According to DFT (PBE), the Ti-Cd compound Ti2Cd [I4/mmm] (pressure: 1.5 GPa) has a volume of 18.2 Å³/atom. Experimentally, Ti2Cd (I4/mmm) at ambient pressure has a volume of 18.36 Å³/atom (diffraction).

At the WC level, LiBaGaP2 [I-4m2] (-1% uniaxial strain along [001]) shows a calculated band gap of 0.26 eV.

At the BLYP level, PbMgSSe [R3m] shows an energy of formation of -1.06 eV/atom.

At the DFT (r2SCAN) level, HfZrSn2S8 (hafnium zirconium tin sulfide) [C2/m] (+1% uniaxial deformation along [010], cell otherwise fixed) shows an energy relative to the unstrained cell of 0.571 meV/atom and a uniaxial stress, positive in tension of 0.862 GPa.

At the DFT (PBEsol) level, Bi2FeGaO6 (bismuth iron gallium oxide) [R3] shows a largest spin moment on one atom of 3.924 μB.

According to DFT (PBEsol), Ga [Cmce] (+0.8% uniaxial strain along [010]) has a density of states within about 0.2 eV of the Fermi level of 0.202 states/eV per atom, an energy relative to the unstrained cell of 0.451 meV/atom and a uniaxial stress, positive in tension of 0.912 GPa.

At the DFT (PBEsol) level, Sn2As2O7 [P21/c] shows a volume of 16.7 Å³/atom.

According to DFT (PBEsol), RuCo3Si4 [R3] has a volume of 11.2 Å³/atom.

According to DFT (LDA), the Rh-Pd compound RhPd [P4/mmm] (-3.6% uniaxial deformation along [110], cell otherwise fixed) has a density of states within about 0.2 eV of the Fermi level of 1.705 states/eV per atom and a mean Fermi velocity of 3.661 10⁵ m/s.

According to vdW-DF-cx, the Ag-Cu-Au-Sn compound AgCuAu2Sn2 [Immm] (remark: doubtful: it relaxed to a cell whose proportions differ from the given one's by over 8%) has a volume of 19.1 Å³/atom.

According to DFT (LDA), In2SSe2 [P-3m1] ((0001) biaxial strain, ε = +1%) has an energy relative to the unstrained cell of 1.781 meV/atom and a mean in-plane stress, positive in tension of 1.216 GPa.

At the WC level, HgSnSeTe [R3m] (remark: doubtful) shows a mean Fermi velocity of 8.036 10⁵ m/s.

At the DFT (PBE) level, AlInGa2Sb4 (aluminum indium gallium antimonide) [P-4m2] ((100) biaxial strain, ε_∥ = -1.5%, ε_⊥ = 0) shows an energy relative to the unstrained cell of 4.908 meV/atom and a mean in-plane stress, positive in tension of -1.654 GPa.

According to DFT (PBEsol), CsAu3Se2 (cesium gold selenide) [P-3m1] ((10-10) biaxial strain, ε = -2.25%) has a volume of 29.0 Å³/atom. As measured, unstrained CsAu3Se2 (P-3m1) has a volume of 29.64 Å³/atom (diffraction).

At the DFT (PBEsol) level, the Al-V-Re compound AlVRe2 [F-43m] (uniaxial strain ∥ [001]: +1.5%) shows a density of states at the Fermi level of 0.934 states/eV per atom, a mean Fermi velocity of 3.715 10⁵ m/s, an energy relative to the unstrained cell of 0.984 meV/atom and a uniaxial stress, positive in tension of 1.623 GPa.

According to MACE-MPA-0+D3(BJ) (machine-learned potential), Y5GaN6 (yttrium gallium nitride) [P-6m2] has an energy of formation of -1.46 eV/atom.

At the DFT (PBE) level, Zr2NbV2Re [C2/m] shows an energy of formation of -0.17 eV/atom.

At the HSE06@PBE level, GaAlO3 (gallium aluminum oxide) [Cm] ((001) biaxial strain, ε = +0.8%) shows a calculated band gap of 4.67 eV. Measurements on GaAlO3 (alloy, R-3c) find a band gap of 6.45 eV (film, XPS energy-loss onset).

At the DFT (PBEsol) level, Ti2SiN4 [Cc] shows a mean electron mass of 1.62 m_e.

At the DFT (PBEsol) level, KFe2As2 (potassium iron arsenide) [I4/mmm] (uniaxial strain ∥ [100]: -1%) shows a density of states within about 0.2 eV of the Fermi level of 0.840 states/eV per atom, a spin polarisation near the Fermi level of -64.73 %, a largest spin moment on one atom of 0.827 μB, an energy relative to the unstrained cell of 0.254 meV/atom and a uniaxial stress, positive in tension of -0.489 GPa.

According to PET-OMat-S (machine-learned potential), zinc-blende TaC has a shear modulus (Hill average) of 57.88 GPa, a Young's modulus (Hill average) of 159.6 GPa and an energy relative to the rocksalt structure of 524.5 meV/atom. In experiments on TaC (Fm-3m), the shear modulus is 221 GPa and the Young's modulus is 540 GPa.

At the DFT (PBEsol) level, AlTaO4 (aluminum tantalum oxide) [I-4m2] ((001) biaxial strain, ε = -3%) shows a mean electronic relative permittivity of 4.459, a long-wavelength refractive index (mean over directions) of 2.112 and a birefringence (extraordinary less ordinary index) of 0.028.

According to DFT (PBE), Sr2TiGeO6 [Fm-3m] (remark: doubtful) has a hole mass (harmonic mean over directions) of 1.086 m_e.

At the DFT (PBE) level, Ti2Pt2SiGe [P-4m2] shows a lowest optical phonon at the zone centre (negative if imaginary) of 110.7 cm⁻¹.

According to PBE+U, K4MnCu3F12 [Cmmm] has an energy of formation of -2.54 eV/atom.

According to DFT (r2SCAN), BiSbS3 [Immm] (pressure: 2 GPa) (remark: doubtful) has a density of states within about 0.2 eV of the Fermi level of 0.299 states/eV per atom.

At the DFT (PBEsol) level, Ruddlesden–Popper Sr3V2O7 (uniaxial strain ∥ [001]: +1%) shows a mean transverse strain of -0.242 %.

At the GFN1-xTB (tight binding) level, WMoSe4 (tungsten molybdenum selenide) [Pmmn] (uniaxial strain ∥ [001]: -1.5%) (remark: without LO-TO splitting) shows a top optical phonon of 308 cm-1.

According to PET-OMat-S (machine-learned potential), CuInSTe [I212121] has a bulk modulus of 52 GPa.

At the SevenNet-0 (machine-learned potential) level, the Gd-Zn-Tl compound GdZnTl [P63/mmc] ((0001) biaxial strain, ε = +1.6%) shows a volume of 24.1 Å³/atom.

At the DFT (LDA) level, RbGaCuP2 (rubidium gallium copper phosphide) [P-4m2] shows a density of 4.066 g/cm³, a mean distance to the nearest neighbour of 2.540 Å, a lattice constant a of 3.770 Å, a lattice constant c of 8.067 Å and a mean distance from the P site to its 4 nearest neighbours of 2.374 Å.

At the GFN1-xTB (tight binding) level, In2GaP3 (indium gallium phosphide) [P3m1] (shear strain of +3.6% between the [1-100] and [11-20] directions) shows an energy relative to the unstrained cell of 3.168 meV/atom and a shear stress of 1.135 GPa.